{"formula": "Ba4Mg2BiAsSb2", "sg": "Pm", "xc": "r²SCAN", "density ρ [g/cm^3]": 5.027, "mean nearest-neighbour (NN) spacing [Å]": 3.058, "a [Å]": 8.846, "lattice parameter b [Å]": 4.897, "lattice constant c [Å]": 8.956, "cell angle beta (conventional cell) [degrees]": 106.6}
{"formula": "Nb2Ru2CN2", "sg": "Imm2", "xc": "r²SCAN", "density ρ [g/cm^3]": 8.987, "mean nearest-neighbour (NN) spacing [Å]": 2.100, "a [Å]": 4.297, "lattice parameter b [Å]": 4.364, "lattice constant c [Å]": 8.434, "average distance from the Ru site to the atoms in its nearest-neighbour shell [Å]": 2.157}
{"formula": "ordered PbHf₀.₅Ti₀.₅O₃", "sg": "R3", "xc": "r²SCAN", "lowest Γ-point phonon frequency excluding acoustic modes (imaginary reported as negative) [cm-1]": 85.53, "average high-frequency dielectric constant": 4.732, "mean long-wavelength refractive index": 2.175, "birefringence n_∥ − n_⊥ relative to the optic axis": -0.156}
{"formula": "Pt3Ga", "sg": "Pm-3m", "case": "on the lattice of Pt3Pb", "xc": "PET-MAD-S 1.6 (machine-learned potential)", "lowest Γ-point phonon frequency excluding acoustic modes (imaginary reported as negative) [cm-1]": -48.78}
{"formula": "VCrIr₃Mn₃", "sg": "P-6m2", "case": "uniaxial [11-20] strain of +2%", "xc": "r²SCAN", "density of states within about 0.2 eV of the Fermi energy [states/eV per atom]": 1.294, "total energy per atom referenced to zero strain [meV/atom]": 5.497, "uniaxial normal stress (compression negative) [GPa]": 6.552}
{"formula": "Ba₃MoS₆", "sg": "C2/m", "xc": "r²SCAN50+SOC", "calculated direct band gap [eV]": 2.764}
{"formula": "ordered Mg₀.₅Cd₀.₅PtIn", "sg": "P-4m2", "case": "biaxially strained by -1% in the (001) plane", "xc": "r²SCAN", "remark": "doubtful", "total energy per atom referenced to zero strain [meV/atom]": 1.577}
{"formula": "ordered AlAs₀.₂₅Sb₀.₇₅", "sg": "Pmm2", "xc": "HISS", "calculated direct band gap [eV]": 1.710}
{"formula": "La₂Sc₂Si₂N", "sg": "I4/mmm", "xc": "MS-PBEl", "calculated bandgap [eV]": 0.00}
{"formula": "CsCl-type YAl", "xc": "GAM", "formation energy from the elements [eV atom⁻¹]": -0.30}
{"formula": "ordered Mg₀.₂₅Zn₀.₇₅S₀.₅Se₀.₅", "sg": "R-3m", "case": "same cell size and shape as MgCd₃S₂Se₂", "xc": "HISS", "calculated bandgap [eV]": 0.69}
{"formula": "Ba3La", "sg": "P4/mmm", "xc": "GGA-PBEsol", "remark": "doubtful", "density of states within about 0.2 eV of the Fermi energy [states/eV per atom]": 1.232, "Drude ħω_p (rms average over x, y and z) [eV]": 2.778, "ħω_p,ab [eV]": 2.813}
{"formula": "TiAgZn", "sg": "P-6m2", "xc": "SevenNet-0 (machine-learned potential)", "formation energy from the elements [eV atom⁻¹]": -0.06}
{"formula": "ordered Si₁.₅Ge₀.₅C", "sg": "I-4m2", "case": "biaxially strained by +3% in the (100) plane", "xc": "N12", "remark": "doubtful", "total energy per atom referenced to zero strain [meV/atom]": 8.943}
{"formula": "ordered Zn₀.₂₅Hg₀.₇₅S₀.₇₅Te₀.₂₅", "sg": "Pmn2₁", "xc": "GGA-PBEsol", "remark": "without LO-TO splitting", "highest optical phonon frequency at Γ [cm-1]": 298}
{"formula": "AgAlO₂ (silver aluminate)", "sg": "P6₃/mmc", "xc": "DD-RSH-CAM", "calculated bandgap [eV]": 3.43, "measured": "AgAlO2 (Pna21): band gap = 2.95 eV (powder)"}